At the HSE06 hybrid DFT level, the (11-20) surface of AgInSe2 in R3m (8.6 Å film) (remark: doubtful: this k-mesh is coarse for a metal) shows an electron affinity of 4.5 eV.

At the r2SCAN meta-GGA level, a (11-20) slab of ordered Ga0.5Al0.5As0.5Sb0.5 in R3m (6.3 Å film) shows an electron affinity of 4.8 eV.

At the HSE06 hybrid DFT level, a (11-20) slab of Ga3B2NP4 in R3m (5.2 Å film) shows an electron affinity of 5.1 eV.

According to HSE06 hybrid DFT, a neutral Sn-on-Zr antisite in a sheet of ZrSnS4 (36-atom cell) has an electron affinity of 5.3 eV.

At the LAK level, a (100) slab of Bi2Te2Se in P21/m (12.3 Å film) shows an electron affinity of 4.4 eV.

At the SCAN level, a (10-10) slab of LiRhS2 in P-3m1 (6.2 Å film) shows an electron affinity of 5.4 eV.

According to DFT (PBEsol), the (110) surface of Ag2MnCr2S6 in C2/m (10.1 Å film) has an electron affinity of 4.9 eV.

At the WC level, a (001) slab of KBr3 in P-1 (14.0 Å film) shows an electron affinity of 4.2 eV.

At the HSE06 hybrid DFT level, the (010) surface of K2Ag2GeSe4 in Fddd (10.2 Å film) shows an electron affinity of 3.4 eV.

At the r2SCAN meta-GGA level, the (110) surface of LiBi3O4At2 in Amm2 (7.9 Å film) shows an electron affinity of 3.1 eV.

According to TASK, a (110)-oriented film of KNa2P (about 8 Å thick (on the ordered crystal's own axes)) has an electron affinity of 0.8 eV.

At the r2SCAN meta-GGA level, the (11-20) surface of TlO3Cl in R3m (8.9 Å film) shows an electron affinity of 2.4 eV.

According to DFT (PBEsol), a (101) slab of Ca3Ga2O6 in I4/mmm (11.1 Å film) has an electron affinity of 3.4 eV.

According to vdW-DF3-opt1, a (100) slab of BaZnOS in Pca21 (9.4 Å film) has an electron affinity of 2.5 eV.

At the PBEsol+D3(BJ) level, a (010) slab of KCl2 in C2/m (8.7 Å film) shows an electron affinity of 3.7 eV.

At the HSE06 hybrid DFT level, a (001) slab of ordered K0.5Na0.5RuO3 in C2/c (3.4 Å film) (remark: not the ground state; doubtful: a missing or small moment may come from starting with too little spin, or none) shows an electron affinity of 3.8 eV.

According to r2SCAN+D3(BJ), an atomically thin sheet of gamma-InSe in R3m (1 layer) has an electron affinity of 4.2 eV. Experimentally, InSe (layered, R3m) has an electron affinity of 4.45 eV (few layers).

At the MS-PBEl level, a (11-20) slab of ordered Cs0.5K0.5NaTe in P-3m1 (10.7 Å film) shows an electron affinity of 1.6 eV.

According to r2SCAN meta-GGA, a (100) slab of BaSr2CaSb2O in I4mm (9.9 Å film) has an electron affinity of 1.9 eV.

According to DFT-LDA, a (001) slab of TiMnO4 in P2/c (9.7 Å film) (remark: not the ground state) has an electron affinity of 6.2 eV.

According to HSE12s, a neutral S-on-Ti antisite in a sheet of TiS3 (32-atom cell) (remark: doubtful) has an electron affinity of 5.0 eV.

According to TASK, a (100) slab of BaSr3Sb2O in I4mm (9.9 Å film) has an electron affinity of 0.7 eV.

At the HISS level, a (010) slab of ordered Mg0.25Cd0.5Zn0.25O in C2/m (6.3 Å film) shows an electron affinity of 3.8 eV.

At the HSE06 hybrid DFT level, a (11-20) slab of KBiSSe in R3m (4.2 Å film) shows an electron affinity of 2.0 eV.